crystal; symmetry; system; method; remark; result; observed
ZrIr2; Cmmm; -; r²SCAN+rVV10; -; volume 16 Å³/atom; ZrIr2 (Fd-3m): volume 16.61 Å³/atom (diffraction)
Zn₂Sb₂O₇; C2/m; -; r2SCAN meta-GGA; -; "mean electronic relative permittivity 3.594; long-wavelength refractive index (mean over directions) 1.896"; -
Zr₆AlC; R3̄; -; MACE-MPA-0 (machine-learned potential); -; "shear modulus (Hill average) 31.30 GPa; Young's modulus (Hill average) 84.53 GPa; elastic constant C11 141.6 GPa; elastic constant C12 65.48 GPa; elastic constant C13 62.69 GPa; elastic constant C33 187.0 GPa"; -
LaYTa₂O₈; C2; -; MACE-MPA-0 (machine-learned potential); -; bulk modulus 138 GPa; -
ordered Al₀.₅In₁.₅GeS; C2; -; GW (G₀W₀@HSE06); -; calculated band gap 1.3 eV; -
VNi6Bi; P4/mmm; -; WC; -; calculated band gap 0.0 eV; -
R-Nb₂O₅; -; +1% uniaxial strain along [010]; HSE06 hybrid DFT; -; calculated band gap 3.7 eV; unstrained Nb2O5 (amorphous): band gap 3.4 eV
Ti2AgCu; P4mm; on the lattice of Hf2AgCu; HSE06 hybrid DFT; -; lowest optical phonon at the zone centre (negative if imaginary) 105.7 cm⁻¹; -
In₂AlAs₃; P6₃mc; -; r2SCAN meta-GGA; -; volume 27 Å³/atom; -
AlBNP; P3m1; at 20 GPa; HSE06 hybrid DFT; -; calculated smallest direct gap 2.642 eV; -
VGe₂; P6₂22; on the lattice of TiGe2; GGA-PBEsol; -; density of states within about 0.2 eV of the Fermi level 0.675 states/eV per atom; -
La4IrZn3; P4/mmm; -; r2SCAN meta-GGA; -; volume 25 Å³/atom; -
Hf₂Ge; I4/mcm; -2% biaxial strain in the (001) plane; r2SCAN meta-GGA; doubtful; energy relative to the unstrained cell 15.56 meV/atom; -
ordered Hf₀.₅Ti₁.₅NbN₃; P312; -; MACE-MPA-0 (machine-learned potential); without LO-TO splitting; top optical phonon 549 cm-1; -
ordered In₀.₅Al₀.₅P; P3m1; -; r2SCAN meta-GGA; -; calculated smallest direct gap 2.065 eV; In0.5Al0.5P (zincblende random alloy, F-43m): smallest direct gap 2.6 eV (film, low-temperature optical absorption)
AuSn; Pnma; -; HISS; -; density of states within about 0.2 eV of the Fermi level 0.381 states/eV per atom; -
V3Co4Zn; R-3m; on the lattice of Ti3Co4Zn; r2SCAN meta-GGA; -; calculated band gap 0.0 eV; -
GeSi3O8; C2/m; -; r2SCAN meta-GGA; -; "shear modulus (Hill average) 204.3 GPa; Young's modulus (Hill average) 498.4 GPa; Poisson's ratio (Hill average) 0.220; longitudinal speed of sound in a polycrystal 10.86 km/s; transverse speed of sound in a polycrystal 6.505 km/s"; -
CaLa₂Se₄; Fd3̄m; -; GGA-PBEsol; -; "shear modulus (Hill average) 9.58 GPa; Young's modulus (Hill average) 26.86 GPa; elastic constant C11 52.37 GPa; elastic constant C12 42.14 GPa; elastic constant C44 14.57 GPa"; -
Ba₂TiSnS₆; Fm3̄m; -; GGA-PBEsol; -; energy of formation -1.3 eV/atom; -
Sc₂PdPtZn; Cm; -; GGA-PBEsol; -; volume 18 Å³/atom; -
Hf₃TaN₄; Pmm2; +2.25% uniaxial strain along [100], other dimensions held; HSE06 hybrid DFT; -; calculated band gap 0.0 eV; -
Li₂AgBiBr₆; R3; -; r²SCAN+D3(BJ); -; "lowest optical phonon at the zone centre (negative if imaginary) 40.11 cm⁻¹; mean electronic relative permittivity 4.486; long-wavelength refractive index (mean over directions) 2.118; birefringence (extraordinary less ordinary index) -0.010"; -
TiRhCuGa; F4̄3m; +1.2% biaxial strain in the (111) plane; HSE06 hybrid DFT; -; volume 14 Å³/atom; -
Cs2SiCl4Br2; I4/mmm; -; HSE06 hybrid DFT; -; lowest optical phonon at the zone centre (negative if imaginary) 36.57 cm⁻¹; -
CuPS3; P42/mnm; +2.4% uniaxial strain along [001]; GGA-PBEsol; without LO-TO splitting; top optical phonon 556 cm-1; -
Mg₄GeSe₅; I4/m; -; GGA-PBEsol; doubtful: two programs disagree under PBEsol; static permittivity 50; -
SrAgZn; P4/nmm; on the lattice of SrPtZn; r²SCAN+rVV10; -; density of states within about 0.2 eV of the Fermi level 0.564 states/eV per atom; -
Mg2Cd2SeS3; P1; -; r2SCAN meta-GGA; -; "mean electronic relative permittivity 4.979; long-wavelength refractive index (mean over directions) 2.232"; -
Sr2MnSnO6; I4/m; -; r2SCAN meta-GGA; without LO-TO splitting; top optical phonon 785 cm-1; -
Sn2GeSiO8; Imm2; -; PET-MAD-S 1.6 (machine-learned potential); -; "shear modulus (Hill average) 109.3 GPa; Young's modulus (Hill average) 281.3 GPa; Poisson's ratio (Hill average) 0.287; longitudinal speed of sound in a polycrystal 7.660 km/s; transverse speed of sound in a polycrystal 4.184 km/s; elastic Debye temperature 637.8 K"; -
LiIBr₂; P6₃/mmc; -1% uniaxial strain along [1-100]; r2SCAN meta-GGA; without LO-TO splitting; top optical phonon 259 cm-1; -